Simulation summary

## monoclinic TiGeSi [C2/c]
DFT-r2SCAN results
volume: 14.9 Å³ per atom

## monoclinic Ca2BrCl3 [Pm]
PET-OMat-S (machine-learned potential) results
volume: 30.4 Å³ per atom

## Tl2SnCl6 [Fm-3m]
DFT-PBE results
volume: 30.1 Å³ per atom
experimental value: volume 27.53 Å³/atom (diffraction)

## 2H-tin disulfide [P-3m1]
DFT (LDA) results
volume: 21.8 Å³ per atom

## cubic Y3TlZnP4 [P-43m]
PET-OMat-S (machine-learned potential) results
volume: 30.4 Å³ per atom

## monoclinic InGa2Al3P5N [Cm]
DFT-PBEsol results
volume: 19.2 Å³ per atom

## monoclinic CuInF4 [C2/m]
DFT-PBEsol results
volume: 14.0 Å³ per atom

## trigonal HfNbCN [P3m1]
DFT-PBEsol results
volume: 11.2 Å³ per atom